Benchmark for NiP4O11 (P21/c)

Volume: calculated: r2SCAN+U+rVV10 12.59 Å³/atom; r2SCAN+U 13 Å³/atom | experiment: 12.85 Å³/atom (299 K, diffraction)